Calculated properties

Mo2WMn6Pt3 [C2/m]; SOGGA11 (remark: doubtful: it includes the strain energy of another functional's geometry); energy of formation: -0.2 eV/atom
RhPt [P4/nmm]; DFT (PBEsol); phonon-limited resistivity at 300 K: 8 μΩ cm
PdPt3Te4 [C2/m]; PET-MAD-S 1.6 (machine-learned potential); highest zone-centre vibration of the computed cell: 159.3 cm⁻¹; energy of mixing from PdTe and PtTe in the P63/mmc structure: -3.484 meV/atom
NbRu3 [R-3m]; r2SCAN+rVV10; volume: 14 Å³/atom
Ti6In2O [P-3m1]; PBEsol+DMFT; largest lasting moment of a d shell in the paramagnet: 0.292 μB; largest instantaneous moment of a d shell: 1.669 μB; mass enhancement of the quasiparticles: 1.377
VRu2 [Immm]; MS2; density of states within about 0.2 eV of the Fermi level: 1.280 states/eV per atom; mean Fermi velocity: 3.412 10⁵ m/s
Rh2O3(II)-type Ga2O3, (010)-plane biaxial strain: -0.5%; HSE06 hybrid DFT (remark: without LO-TO splitting); top optical phonon: 750 cm-1; vs measured: unstrained Ga2O3 (beta, monoclinic, C2/m): highest zone-centre phonon 767.3 cm⁻¹ (293 K, polarized micro-Raman)
H2InCl5 [P1]; HSE06+D3(BJ); theoretical smallest direct gap: 4.922 eV
CaYSi2 [Amm2]; PET-OMAD-S (machine-learned potential); shear modulus (Hill average): 49.47 GPa; Young's modulus (Hill average): 120.6 GPa; Poisson's ratio (Hill average): 0.219; longitudinal speed of sound in a polycrystal: 6.233 km/s; transverse speed of sound in a polycrystal: 3.740 km/s; elastic Debye temperature: 441.4 K
TaNbSi2C4 [P3m1], -4.5% biaxial strain in the (10-10) plane; HSE12s; energy relative to the unstrained cell: 76.55 meV/atom; mean in-plane stress, positive in tension: -23.64 GPa
CsGaPH [P3m1]; r2SCAN meta-GGA; density: 4.232 g/cm³; mean distance to the nearest neighbour: 2.113 Å; lattice constant a: 3.999 Å; lattice constant c: 6.648 Å; mean distance from the Cs site to its 3 nearest neighbours: 2.793 Å
Ge6S2Te3Se [Cm]; r2SCAN meta-GGA (remark: doubtful: it relaxed to a cell whose proportions differ from the given one's by over 8%); volume: 25 Å³/atom
Sc2InGaO6 [P-3m1], at a pressure of 3 GPa; DFT (PBEsol) (remark: without LO-TO splitting); top optical phonon: 669 cm-1
InGa3AsSb3 [Cm]; r2SCAN meta-GGA; shortest distance from Ga to its first shell of neighbours: 2.672 Å; longest distance from Ga to its first shell of neighbours: 2.965 Å
Rb4SSe [P4/mmm], (001)-plane biaxial strain: +0.5%; PET-MAD-S 1.6+D3(BJ) (machine-learned potential); volume: 40 Å³/atom
Co4HfNbSi4 [Cmmm], +2.4% [100] uniaxial strain; MACE-MPA-0 (machine-learned potential); lowest optical phonon at the zone centre (negative if imaginary): 63.00 cm⁻¹
SnSe3 [P4/mmm]; PET-OMat-S (machine-learned potential); volume: 25 Å³/atom
Co3Ag2Ni3 [P3m1]; PET-OMat-S (machine-learned potential); lowest optical phonon at the zone centre (negative if imaginary): 35.71 cm⁻¹
Ba2SrCdS4 [Cmmm]; WC (remark: doubtful: it includes the strain energy of another functional's geometry); energy of formation: -1.6 eV/atom
rocksalt LaSe [Fm-3m]; DFT (PBEsol); Poisson's ratio (Hill average): 0.303; longitudinal speed of sound in a polycrystal: 4.345 km/s; transverse speed of sound in a polycrystal: 2.308 km/s; elastic Debye temperature: 255.1 K; vs measured: Debye temperature 231 K (NaCl type, calorimetric, from specific heat at helium temperatures)
Li4SrSb2 [R-3m]; DFT (PBEsol) (remark: without LO-TO splitting); top optical phonon: 391 cm-1
In4PAsSb2 [P-42m]; DFT (PBEsol); bulk modulus: 50 GPa
VMo7 [P4/mmm]; r2SCAN+SOC; density of states within about 0.2 eV of the Fermi level: 0.531 states/eV per atom
Fr2LuInI6 [Fm-3m]; r2SCAN+D3(BJ)-ATM (remark: without LO-TO splitting); top optical phonon: 131 cm-1
ScGaCO [R-3m]; DFT (PBEsol); elastic Debye temperature: 676.7 K
Th3P4-type Hf3N4, +3% [110] uniaxial strain; r2SCAN meta-GGA; volume: 11 Å³/atom; vs measured: unstrained Hf3N4 (I-43d): volume 10.75 Å³/atom (diffraction)
Cs2PtCl2Br2 [Pmm2], -3% biaxial (001) strain at constant perpendicular cell length; DFT (PBEsol); lowest optical phonon at the zone centre (negative if imaginary): 53.31 cm⁻¹; mean electronic relative permittivity: 3.016; long-wavelength refractive index (mean over directions): 1.737
TiSi3C4 [Pmm2], (001)-plane biaxial strain: -0.5%; DFT (PBEsol); lowest optical phonon at the zone centre (negative if imaginary): 185.3 cm⁻¹; mean electronic relative permittivity: 10.25; long-wavelength refractive index (mean over directions): 3.202
TiSe2I2 [C2/m]; r2SCAN+D3(BJ) (remark: without LO-TO splitting); top optical phonon: 342 cm-1
Ti2Rh [Fd-3m]; DFT (PBEsol); volume: 15 Å³/atom
Ra2SeF2 [I4/mmm]; PBEsol+D4+SOC (remark: doubtful); hole mass (harmonic mean over directions): 0.917 m_e
CuZnAs [P63mc], (11-20)-plane biaxial strain: +1.6%; DFT-LDA; volume: 17 Å³/atom